Computed values

Within PBE+D3(BJ), ordered MgBr1.5I0.5 (P3m1) (+1.5% uniaxial strain along [11-20]) is found to have a minimum optical phonon frequency ω_min at the Γ point (imaginary modes negative) of 23.19 1/cm and a ⟨ε∞⟩ of 3.686. CsBSe3 (P21/c) (-3% uniaxial strain along [010]) was studied in PBEsol, where its cell volume per atom equals 28.1 Å3/atom. As measured, unstrained CsBSe3 (P21/c) has a volume of 28.56 Å³/atom (diffraction). GeSi3O8 (P3) (+2.4% biaxial strain in the (0001) plane) was studied in PBEsol, where its energy relative to the unstrained structure equals 2.738 meV per atom and its ⟨σ∥⟩ (tension positive) equals 1.371 GPa. Within rev-vdW-DF2, BN (Fmm2) (+1.2% uniaxial strain along [100]) is found to have a computed direct band gap of 4.464 eV. In the lab, BN (hexagonal (layered), P63/mmc) shows a smallest direct gap of 6.42 eV (film, 300 K, photocurrent excitation spectroscopy). anatase-type ZrO2 (I41/amd) was studied in PBE (remark: doubtful: it includes the strain energy of another functional's geometry), where its energy relative to the fluorite phase equals -67.05 meV per atom. Within PET-OMat-S (machine-learned potential), ordered In0.2Ga0.8N (R3m) is found to have a second-order elastic constant C44 of 77.83 GPa. Within PW91, rutile O2Ti is found to have a computed energy gap of 1.83 eV. As measured, it has a band gap of 3.0 eV (rutile). hexagonal La2O3 (-1% uniaxial strain along [1-100]) was studied in r²SCAN+D3(BJ)-ATM (remark: doubtful), where its average electron effective mass equals 1.38 m_0. Within r2SCAN, C2TaW (C2/m) is found to have a distance from carbon to the closest atom in its first coordination shell of 2.132 Å and a first-shell C bond distance (max.) of 2.278 Å. chalcopyrite AlCuTe2 (+1.2% uniaxial strain along [110]) was studied in PBE, where its unit-cell parameter a equals 6.127 Å, its c lattice constant equals 12.03 Å, its ρ_calc equals 5.087 g/cm3, its average nearest-neighbor distance ⟨dNN⟩ equals 2.618 Å, its distance from aluminum to the closest atom in its first coordination shell equals 2.663 Å and its first-shell Al bond distance (max.) equals 2.670 Å. Experimentally, unstrained AlCuTe2 (chalcopyrite, I-42d) has a = 5.976, c = 11.8 Å (298 K) and a density of 5.5 g/cm³. Within PBEsol, Al3O8ScZn2 (R-3m) (on the lattice of Zn2GaAl3O8) is found to have an average nearest-neighbor distance ⟨dNN⟩ of 1.920 Å and an average distance from the Sc site to its 6 nearest neighbors of 2.040 Å. B2NP (Cmm2) was studied in PBE+D3(BJ) (remark: without LO-TO splitting), where its top zone-centre optical mode equals 1241 1/cm. Within PBEsol, ordered AlP0.25As0.75 (R3m) (+1.5% biaxial strain in the (0001) plane) is found to have a unit-cell parameter a of 4.037 Å, a c lattice constant of 38.69 Å, a ρ_calc of 3.317 g/cm3, an average nearest-neighbor distance ⟨dNN⟩ of 2.436 Å, a distance from aluminum to the closest atom in its first coordination shell of 2.374 Å and a first-shell Al bond distance (max.) of 2.469 Å. sinoite (N2OSi2) was studied in HSE06@PBE, where its computed energy gap equals 6.50 eV. Within SevenNet-l3i5 (machine-learned potential), Fe (Fm-3m) is found to have a cell volume per atom of 10.7 Å3/atom. Measurements on it find a volume of 11.58 Å³/atom (diffraction). Sn3Bi2 (Pn-3m) was studied in PBEsol (remark: doubtful: the k-mesh, or the interpolation on it, may be too coarse), where its N(E) within ~0.2 eV of EF equals 0.303 states/eV per atom. ordered Pt2Ge0.5Si0.5 (P-6m2) was studied in r2SCAN (remark: doubtful: it includes the strain energy of another functional's geometry), where its heat of formation equals -0.31 eV atom⁻¹. AuCo3Si6 (R-3m) was studied in PBE, where its unit-cell parameter a equals 3.705 Å and its c lattice constant equals 34.66 Å. Within PBE, CdMg2Sb2 (P-3m1) is found to have a N(E) within ~0.2 eV of EF of 0.196 states/eV per atom. BaO6PbSn2 (P4/mmm) (at 10 GPa) was studied in HSE06@PBE, where its computed direct band gap equals 4.404 eV. BaO6SrZr2 (Fm-3m) was studied in PBEsol, where its heat of formation equals -3.35 eV atom⁻¹. ordered Ga0.2Al0.8As (Imm2) was studied in PBE, where its hole eff. mass (directional harmonic avg.) equals 0.191 m_0. O3Re (P6322) (+3% biaxial strain in the (0001) plane, other dimensions held) was studied in RPBE, where its computed energy gap equals 0.00 eV. Measurements on unstrained O3Re (Pm-3m) find a band gap of 0 eV (a metal, no gap). Within r2SCAN, C3Si3Sn2 (P3m1) is found to have a heat of formation of 1.19 eV atom⁻¹. HgSSeZn (P3m1) was studied in LDA, where its heat of formation equals -0.49 eV atom⁻¹. Within SevenNet-l3i5 (machine-learned potential), InN3Sc2 (C2/m) (C2/m order with 44% unlike pairs) is found to have a heat of formation of -1.19 eV atom⁻¹. ordered AlAs0.5P0.5 (P-4m2) (-3% uniaxial strain along [001]) was studied in LDA, where its energy relative to the unstrained structure equals 4.587 meV per atom and its uniaxial stress σ (positive in tension) equals -2.213 GPa. Within PBE, Al2BIn3N6 (P31m) (+1% uniaxial strain along [0001], other dimensions held) is found to have an average nearest-neighbor distance ⟨dNN⟩ of 1.837 Å, a distance from aluminum to the closest atom in its first coordination shell of 1.857 Å and a first-shell Al bond distance (max.) of 2.060 Å. Ga4TeSe3 (P3m1) (+2.4% uniaxial strain along [11-20]) was studied in GW (G0W0@PBEsol) (remark: doubtful: the step to a band edge, which was taken from another method's bands, may not hold here), where its computed energy gap equals 0.90 eV. Within PBE, CaB6 (Pm-3m) (+2.4% biaxial strain in the (110) plane, other dimensions held) is found to have an average nearest-neighbor distance ⟨dNN⟩ of 1.902 Å, a distance from boron to the closest atom in its first coordination shell of 1.701 Å and a first-shell B bond distance (max.) of 1.774 Å. CdSb2Sn (R3m) (+1.5% uniaxial strain along [1-100], other dimensions held) was studied in PBEsol, where its N(E) within ~0.2 eV of EF equals 0.222 states/eV per atom, its mean carrier speed at the Fermi energy equals 4.478 10⁵ m/s, its energy relative to the unstrained structure equals 1.649 meV per atom and its uniaxial stress σ (positive in tension) equals 0.970 GPa. Within r2SCAN, a sheet of ClFeO is found to have an IP of 6.85 eV.